Calculated properties

Compound	Space group	Case	experiment	Method	Remark	Computed VBM–CBM gap [eV]
TaNbAsP	Imm2	-	-	r2SCAN+SOC	-	0.00
β-Si3N4	P63/m	(0001) surface, 5.8 Å film	bulk Si3N4 (amorphous): band gap = 5.0 eV (approximate value)	r2SCAN+D4	-	2.81
orthorhombic Sc5InN6	Cmmm	(010) face, thickness t = 13.7 Å	-	PBE	-	0.36
brucite MgH2O2	P-3m1	sheet, 2 layers	-	HSE06@PBE	-	5.03
zinc-blende AlSb	-	-	band gap = 1.58 eV (zincblende, 300 K)	PBE+D3(BJ)	-	1.23
IrTe2	-	thin film exposing the (100) face, around 10 Å in thickness	-	r²SCAN	-	0.00
trigonal ordered Cd0.5Zn0.5S	P3m1	(11-20) face, thickness t = 9.8 Å	-	PBEsol	-	1.95
orthorhombic Al3N2As	Imm2	(100) face, thickness t = 4.9 Å	-	PBE	-	1.00
sylvite (KCl)	-	-	band gap = 8.4 eV (rocksalt)	r²SCAN	-	5.95
trigonal CdAs2O6	P-31m	(11-20) face, thickness t = 7.3 Å	-	PBEsol	-	1.54
CdMgTe2	P3m1	(11-20) surface, 6.9 Å film	-	HSE06@PBE	-	2.92
monoclinic MnWO4	P2/c	(001) face, thickness t = 7.5 Å	-	HSE06	-	2.57
Ti2CN	P4/mmm	(110) surface, 8.6 Å film	-	PW91	-	0.00
TiGeSi	Fdd2	(010) surface, 10.8 Å film	-	vdW-DF-cx	-	0.00
tetragonal CaCo2As2	I4/mmm	(101) face, thickness t = 3.7 Å	-	r²SCAN	-	0.00
monoclinic SnPtS4	C2/m	2D sheet, thickness of 3 layers	-	HSE06	-	1.74
rock-salt PbSe	-	(001) face, thickness t = 9.2 Å	bulk PbSe (halite, Fm-3m): band gap = 0.27 eV	PBE	-	0.73
rock-salt NbC	Fm-3m	(110) surface, 11.0 Å film	bulk NbC (NaCl type, Fm-3m): band gap = 0 eV (a metal, no gap)	PBE	-	0.00
Sn	-	thin film exposing the (110) face, approximately 12 Å thick, with Si on the outermost Sn sites	-	PBEsol	-	0.00
orthorhombic MgZn2O3	Imm2	(010) face, thickness t = 4.8 Å	MgZn2O3 (alloy, P63mc): band gap = 3.99 eV (film, optical transmission)	HSE06@PBE	-	3.61
tetragonal In3AsSb2	I-4m2	(100) face, thickness t = 6.8 Å	-	PBEsol	doubtful: the gap is so narrow that the bands may be crossed or inverted	0.12
monoclinic InAlO3	C2/m	-	-	PBE	-	2.56
Ge4SeS3	Pm	-	-	GW (G0W0@PBE)	-	1.27
ScInN2	P3m1	(11-20) surface, 3.5 Å film	-	HSEsol	-	2.52
full-Heusler Co2MnSi	-	(110) face, thickness t = 3.9 Å	bulk Co2MnSi (full-Heusler, Fm-3m): band gap = 0 eV (metallic, no gap)	r²SCAN	-	0.00
Sc2GaN3	I4/mmm	-	-	HSE06	-	1.48
monoclinic ordered Cd0.5Hg0.5Br2	C2/m	2D sheet, thickness of 2 layers	-	PBE+D3(BJ)	-	2.01
rhombohedral InGaAl2O6	R3	-	-	LDA	-	3.12
monoclinic ZrW2TiC4	C2/m	(010) face, thickness t = 4.7 Å	-	PBE	-	0.00
trigonal B2NP	P3m1	(11-20) face, thickness t = 7.2 Å	-	HSE06@PBE	-	1.88
alpha-cristobalite SiO2	P4_12_12	(100) face, thickness t = 5.0 Å	bulk SiO2 (phase not stated): band gap = 9.2 eV	PBEsol	-	5.70
tetragonal ordered Al0.5In0.5N	P-4m2	-	Al0.5In0.5N (alloy, wurtzite, P63mc): optical gap = 2.56 eV (film, sputtered on sapphire, degenerate n-type 10^20-10^21 cm-3, Burstein-Moss shifted)	PBEsol	-	1.11